the strontium zinc oxide SrZnO<sub>2</sub> [R-3m] (+2% biaxial strain in the (10-10) plane) was studied in r²SCAN+D4, where its static dielectric constant κ equals 6.8.
CdPbSSe [P3m1] was studied in r2SCAN, where its hole effective mass m<sub>h</sub>* harmonically averaged over directions equals 1.080 mₑ.
Within PBEsol+DMFT, Ni2GaZn [P63/mmc] is found to have a maximum dynamically screened moment of a d shell in the paramagnetic state of 0.057 μ_B, a largest instantaneous d-shell magnetic moment of 0.952 μ_B and a m*/m<sub>band</sub> of 1.270.
ordered BaS<sub>0.25</sub>Se<sub>0.75</sub> [Pmmm] was studied in r2SCAN, where its orientationally averaged electronic relative permittivity ε<sub>r</sub>,∞ equals 4.663 and its polarization-averaged long-wavelength refractive index equals 2.159.
the gold silicide Au<sub>4</sub>Si [I-42m] (-3% uniaxial strain along [110]) was studied in HSE06, where its calculated electronic band gap equals 0.00 eV.
Within r²SCAN+D3(BJ), BSF [R3m] (on the lattice of BSeF) is found to have an average distance from each atom to its closest neighbor of 1.578 Å and an average S-site bond length (3 nearest neighbors) of 2.050 Å.
Within r2SCAN, Cu<sub>2</sub>Ga<sub>3</sub> intermetallic [P-3m1] (+0.75% uniaxial strain along [0001]) is found to have a DOS within ~0.2 eV of E<sub>F</sub> of 0.352 states/eV per atom, an energy relative to the unstrained structure of 0.493 meV/atom and a uniaxial stress (tension positive) of 1.067 GPa.
Y2Ga [I4/mcm] was studied in MACE-MPA-0 (machine-learned potential), where its C<sub>44</sub> equals 38.53 GPa and its Poisson's ratio ν<sub>H</sub> in the Hill approximation equals 0.247.
Hf2TiSe3Te3 [P3m1] (at 0.5 GPa) was studied in N12-SX, where its DOS within ~0.2 eV of E<sub>F</sub> equals 0.155 states/eV per atom.
SrZn2O3 [Cmmm] was studied in CHGNet 0.3.0 (machine-learned potential), where its lowest zone-center optical phonon frequency (negative if imaginary) equals -169.4 cm⁻¹.
Sc3GaO [Pmmm] was studied in PBEsol (remark: without LO-TO splitting), where its ω<sub>max</sub>(Γ) equals 531 cm⁻¹.
ordered Mg<sub>0.5</sub>Hg<sub>0.5</sub>BeTe<sub>2</sub> [P-42m] was studied in MACE-MPA-0 (machine-learned potential), where its formation energy equals -0.39 eV per atom.
Within r2SCAN, CsCl-type AlRu (-4.5% uniaxial strain along [111]) is found to have a volume of 12.9 A^3/atom. When unstrained AlRu (Pm-3m) is measured, the volume is 13.39 Å³/atom (diffraction).
Within r²SCAN+D3(BJ)-ATM, ordered In<sub>0.5</sub>Ga<sub>0.5</sub>As<sub>0.75</sub>Sb<sub>0.25</sub> [P3m1] is found to have a volume of 26.9 A^3/atom.
MnO<sub>6</sub>SSr<sub>2</sub> [Fm-3m] was studied in EV93 (remark: not the ground state), where its maximum local spin moment equals 4.431 μ_B.
Within r2SCAN, Cs2SrZn2SeS3 [Cm] is found to have a density of 4.193 g/cm^3, an average distance from each atom to its closest neighbor of 2.669 Å, a unit-cell parameter a of 16.14 Å, a b of 4.158 Å, a lattice parameter c of 8.266 Å and a cell angle beta (conventional cell) of 109.8 deg.
LaRhGa intermetallic [C2/m] was studied in r²SCAN+rVV10, where its formation energy equals -0.81 eV per atom.
ordered InP<sub>0.4</sub>As<sub>0.4</sub>Sb<sub>0.2</sub> [Cm] was studied in PET-OMAD-S (machine-learned potential), where its lowest zone-center optical phonon frequency (negative if imaginary) equals 39.89 cm⁻¹.
the tantalum niobium silver chloride TaNbAgCl<sub>12</sub> [P1] was studied in HSE06+D3(BJ), where its volume equals 24.9 A^3/atom.
BaAl2PbO6 [R-3] was studied in MACE-MPA-0 (machine-learned potential), where its volume equals 15.4 A^3/atom.
AlC<sub>2</sub>PZr<sub>4</sub> [P-6m2] was studied in LDA, where its volume equals 15.8 A^3/atom.
Within PBEsol, Sc<sub>3</sub>FeRh<sub>2</sub> intermetallic [P4/mmm] is found to have a net magnetization of 0.03 μ_B/atom.
ScHf3Ti2 [P-62m] was studied in rMS-RPBEl, where its volume equals 20.9 A^3/atom.
chalcopyrite AlCuSe<sub>2</sub> (+2% biaxial strain in the (100) plane, other dimensions held) was studied in r2SCAN, where its average distance from each atom to its closest neighbor equals 2.438 Å, its shortest Cu–X distance (X in the first shell) equals 2.457 Å and its longest center-to-vertex distance in the Cu coordination polyhedron equals 2.458 Å.
the potassium cadmium indium selenide KCd<sub>2</sub>InSe<sub>4</sub> [I-42m] (+3% biaxial strain in the (001) plane, other dimensions held) was studied in PBEsol (remark: doubtful: it relaxed to a cell whose proportions differ from the given one's by over 8%; without LO-TO splitting), where its ω<sub>max</sub>(Γ) equals 195 cm⁻¹.
Within DD-RSH-CAM, AgAlS2 [R-3m] (-1% biaxial strain in the (0001) plane) is found to have a calculated electronic band gap of 2.79 eV. Experiment gives AgAlS2 (I-42d) a band gap of 3.19 eV (the energy of the direct band-edge exciton, at 300 K, by thermoreflectance spectroscopy, on a single crystal).
the calcium tin selenide CaSn<sub>2</sub>Se<sub>3</sub> [P-3m1] was studied in HSE06, where its calculated direct gap E<sub>g</sub>,dir equals 0.721 eV.
Within PET-OMAD-S+D3(BJ) (machine-learned potential), HgSeTe<sub>2</sub>Zn<sub>2</sub> [Imm2] is found to have a lowest zone-center optical phonon frequency (negative if imaginary) of 27.52 cm⁻¹, an isotropic average of the lattice thermal conductivity tensor at 300 K of 1.889 W/(m·K) and an average lattice thermal conductivity of the isotopically pure crystal at 300 K of 1.904 W/(m·K).
Within PBEsol, the chromium aluminum chloride CrAlCl<sub>6</sub> [R-3] is found to have a volume of 19.8 A^3/atom.
ScHf3N4 [Cmmm] was studied in PBEsol, where its calculated electronic band gap equals 0.00 eV.
C<sub>3</sub>Si<sub>2</sub>Ti [P3m1] was studied in HSE06, where its bulk modulus B equals 208 GPa.
the silver hafnium fluoride Ag<sub>3</sub>HfF<sub>7</sub> [Cm] was studied in LC-ωPBE, where its lowest zone-center optical phonon frequency (negative if imaginary) equals 16.73 cm⁻¹.